crystal  symmetry  method  volume per atom [Å³ per atom]  experiment
tetragonal Nb2NdCsO7  P4/mmm  DFT (r2SCAN)  16  Nb2NdCsO7 (Pmc21): volume = 15.13 Å³/atom (diffraction)
TmCuSi  P63/mmc  DFT (r2SCAN)  18  volume = 17.69 Å³/atom (diffraction)
Pd6Sn2Te  P-62m  DFT (r2SCAN)  17  -
PtAgAu4  Cmmm  DFT (r2SCAN)  17  -
monoclinic ScBi2Rb3S6  C2/m  r2SCAN+rVV10  27  -
tetragonal AlZnPt2Ba  I-4m2  DFT (r2SCAN)  21  -
trigonal Ni2CoTi3  P-3m1  DFT (r2SCAN)  13  -
rhombohedral Sn2Rh4Mg  R-3m  DFT (r2SCAN)  17  -